DFT results

compound  symmetry  system  theory  remark  result  lab value
RhMo2Ta3 (010)  Cmmm  6.7 Å slab  HSE06  -  workfunction 4.72 eV  -
SnPb2S3  -  slab cut parallel to the (100) plane, ~8 Å thick ({110} of the parent cubic lattice), outermost Pb replaced by Hg  HSE06  -  calculated lowest direct bandgap 0.995 eV  -
Pt3Mo  P4/mmm  neutral platinum monovacancy (next to 12 Pt), 36-site supercell, μ_Mo at the Mo-rich limit  OFR2  doubtful: it includes the strain energy of another functional's geometry  defect formation enthalpy ΔH_f 1.13 eV  -
Ni2HfSi2  I4/mmm  calcium-for-hafnium substitution, substitution level 1/5  rev-vdW-DF2  doubtful: it includes the strain energy of another functional's geometry  energy of substitution 0.76 eV  -
Mo2C  P-31m  -  HSE06  -  DOS within ~0.4 eV of E_F 0.510 states/eV per atom  -
PtNb2S6  -  neutral S vacancy (site 1 of 3) in a sheet, 27-atom cell  WC  -  DOS within ~0.4 eV of E_F 0.290 states/eV per atom  -
HgSe  Pmmn  -  Stillinger-Weber (force field)  -  volume 32.3 Å^3/atom  HgSe (F-43m): volume = 28.07 Å³/atom (diffraction)
Al2PbSrO6  Fm-3m  -  r²SCAN  -  formation energy from the elements -2.42 eV/atom  -